Computed values

Li2BiCl5 [I4/m] by HSE06@PBE -> calculated band gap 3.0 eV
CaHfTa2O8 [P2], -2.4% uniaxial strain along [001], other dimensions held by optB88-vdW -> calculated band gap 4.0 eV
WMoS2Se2 [Pm], -1.5% biaxial strain in the (001) plane by HSE06@PBE -> calculated band gap 1.2 eV; vs lab value: WMoS2Se2 (alloy, P63/mmc): optical gap = 1.74 eV (nanostructure, UV-Vis absorbance)
CaPt [P213] by DFT (r2SCAN) (remark: doubtful: the gap is so narrow that the bands may be crossed or inverted) -> calculated band gap 0.0 eV
InAlPAs [Pmm2], +2.4% biaxial strain in the (001) plane, other dimensions held by GW (G0W0@PBE) -> calculated band gap 1.2 eV
La2FeVS6 [Fm-3m] by MS2 -> calculated band gap 0.0 eV
Co8Ge3Si [Pmm2], on the lattice of Pd8Ge3Si by DFT (PBEsol) -> calculated band gap 0.0 eV
In2Al8P5Sb5 [Cm], +4.5% uniaxial strain along [010] by mBJ -> calculated band gap 1.2 eV